Simulation summary

WC run on B3P2As (space group P3m1), (11-20) surface, 6.5 Å film finished: electron affinity χ = 4.86 eV
DFT-r2SCAN run on PdPtNi6B4 (space group Amm2) finished: Pt–neighbour distance averaged over the 15 closest atoms = 2.541 Å
DFT-HSE06 run on Y3ScIn4, (110) thin film, around 10 angstroms thick, outermost indium swapped out for zinc finished: calculated energy band gap = 0.00 eV
HSE06+D3 run on AgAuCl4 (silver tetrachloroaurate) (space group C2/c) finished: calculated energy band gap = 2.14 eV
PET-OMat-S (machine-learned potential) run on Co2HfSi2 (space group I4/mmm), As(Co), 1 out of 10 finished: substitutional energy = 3.19 eV
r²SCAN+D3(BJ) run on AlPSe3 (space group C2/m), Sn(P), 1 out of 6 finished: calculated widest gap in the density of states around EF = 0.544 eV, calculated energy gap between occupied and unoccupied states = 0.000 eV
PET-OMat-S (machine-learned potential) run on Ag6Cu (space group R-3), neutral Ne(i), Cu-rich environment, 28 atoms per supercell finished: E_f = 2.83 eV
MACE-MPA-0 (machine-learned potential) run on D019 WIr3 (space group P63/mmc), (10-10) surface, 9.5 Å film finished: γ_surf = 2.94 J m⁻²
DFT-PBEsol run on Mg2ScPd3 (space group P4/mmm), neutral V(Pd) (next to 4 Mg, 6 Pd and 4 Sc), 24-site supercell, all Δμ = 0 relative to the elemental phases finished: E_f = 2.04 eV
DFT-HSE06 run on Ru3Co (space group P63/mmc) finished: calculated energy band gap = 0.00 eV
DFT-PBEsol run on Ti5C2N3 (space group Immm) finished: electronic DOS in a window of about ±0.4 eV centered on the Fermi energy = 0.339 states/eV per atom, arithmetic mean of the Voigt and Reuss shear moduli = 209.6 GPa, Young's modulus (Voigt–Reuss–Hill average) = 505.9 GPa, Poisson's ratio from the Hill-averaged bulk and shear moduli = 0.207, longitudinal acoustic velocity (polycrystalline average) = 10.32 km s⁻¹, transverse elastic wave velocity in the polycrystal = 6.275 km s⁻¹ [observed: Ti5C2N3 (alloy, Fm-3m): Poisson's ratio 0.212 (298 K, sound velocity); TiC0.40N0.60 (rocksalt (B1), Fm-3m): shear modulus 200 GPa (ceramic, 300 K, surface Brillouin scattering), Young's modulus 473 GPa (ceramic, 296 K, surface Brillouin scattering)]
DFT-HSE06 run on In5GaP4As2 (space group P-4m2), Ge(In) (next to 2 As and 2 P), 1 out of 10 finished: calculated widest gap in the density of states around EF = 0.692 eV, calculated energy gap between occupied and unoccupied states = 0.000 eV
rVV10 run on 1T-NbS2 (space group P-3m1), Sb substituting for Nb, 1 in 9 finished: substitutional energy = 2.76 eV
DFT-PBEsol run on MgZn3W4O16 (space group P2), neutral Mg(i), 24-site supercell, all Δμ = 0 relative to the elemental phases (remark: doubtful) finished: E_f = 0.26 eV
HISS run on Be2HgZnTe4 (space group P3m1), (11-20) slab, 6.3-Å-thick slab finished: calculated energy band gap = 2.68 eV
HISS run on Cr2Al (space group P-3m1), (10-10) slab, 3.5-Å-thick slab (remark: doubtful) finished: electron work function = 3.81 eV
BEEF-vdW run on MnFe3CoPd2Ni (space group C2/m) finished: electronic DOS in a window of about ±0.4 eV centered on the Fermi energy = 1.013 states/eV per atom, spin polarization near the Fermi level = -44.29 %, maximum spin magnetic moment on a single atom = 3.284 Bohr magnetons
DFT-HSE06 run on Hf5Co2Sb (space group Fmmm), neutral Hf(Co), 32-site supercell, all Δμ = 0 relative to the elemental phases (remark: doubtful: it includes the strain energy of another functional's geometry) finished: E_f = 2.15 eV
BLYP run on YScCu, (110) thin film, approximately 12 Å thick, indexed in the ordered unit cell, with Ag on the outermost Cu sites finished: electron work function = 2.29 eV
DFT-HSE06 run on CsHO (space group Pnma) finished: heat of formation = -1.29 eV/atom [observed: CsHO (Cmcm): formation enthalpy -416.2 kJ/mol, or -1.438 eV/atom (298.15 K)]
DFT-r2SCAN run on Mg2HgZnS4 (space group I-42m), (100) surface, 8.5 Å film finished: E_vac − E_VBM = 5.97 eV
DFT-PBEsol run on InGa5AlP7 (space group Imm2), neutral V(Ga) (site 1 of 5), periodic cell with 28 atoms finished: average outward displacement of the defect's nearest neighbors = -0.162 Å, displacement d_max of the most displaced host atom = 0.185 Å
DFT-PBEsol run on Ba2PdO3 (space group Immm) finished: volume = 17.2 Å³ per atom [observed: volume 17.39 Å³/atom (diffraction)]
PET-OMat-S (machine-learned potential) run on Ta2WB2 (space group P4/mbm) finished: elastic modulus C44 = 223.7 GPa, Poisson's ratio from the Hill-averaged bulk and shear moduli = 0.223, longitudinal acoustic velocity (polycrystalline average) = 5.982 km s⁻¹, transverse elastic wave velocity in the polycrystal = 3.574 km s⁻¹, Debye temperature from elastic constants = 509.8 K
DFT-PBEsol run on ScInGaN3 (space group Cc), neutral V(Sc), periodic cell with 36 atoms finished: calculated widest gap in the density of states around EF = 1.224 eV, calculated energy gap between occupied and unoccupied states = 0.092 eV
SCAN+rVV10 run on ReWCr10 (space group P-1) finished: calculated energy band gap = 0.00 eV
optPBE-vdW run on 4Hc-tantalum(IV) selenide (space group P63mc), Hf(Ta) (site 1 of 2), 1 out of 16 (remark: doubtful: the cells may differ in a second way, such as a distortion that only some of them made, so their differences needn't come from the stated change) finished: electronic DOS in a window of about ±0.4 eV centered on the Fermi energy = 0.618 states/eV per atom
DFT-r2SCAN run on WSi4C5 (space group R3m) (remark: doubtful: the cell's symmetry or starting geometry may have kept it from a lower structure) finished: electronic DOS in a window of about ±0.4 eV centered on the Fermi energy = 0.238 states/eV per atom
DFT-HSE06 run on ZrSe3 (zirconium triselenide) (space group P21/m), Ni(Se) (site 2 of 3), 1 out of 24 finished: calculated widest gap in the density of states around EF = 0.837 eV, calculated energy gap between occupied and unoccupied states = 0.837 eV [observed: undoped ZrSe3 (ZrSe3 type, P21/m): optical gap 1.25 eV]
rev-vdW-DF2 run on In2Ga3PSb4 (space group R3m), (11-20) surface, 8.7 Å film finished: E_vac − E_VBM = 4.72 eV
DFT-r2SCAN run on IrCo2Cu2Al5 (space group C2/m), Si substituting for Al (next to 3 Al, 3 Co, 3 Cu and 2 Ir), 1 in 15 finished: unit cell dimension a = 11.96 Å, b = 3.947 Å, lattice constant c = 6.654 Å, average bond length at the dopant site (11 nearest neighbors) = 2.617 Å, relative change in volume per atom = -0.717 %
DFT-HSE06 run on K4Ca4As3P (space group I4mm) finished: energy relative to the composition-weighted average of KCaAs and KCaP in their P4/nmm forms = 0.737 meV per atom